EuRh3Ge7 (R-3c): calculated and measured properties

Lattice constant a: calculated: PBE+U 7.986 Å | experiment: 7.892 Å (single crystal, single-crystal X-ray diffraction)
Lattice constant c: calculated: PBE+U 21.01 Å | experiment: 20.718 Å (single crystal, single-crystal X-ray diffraction)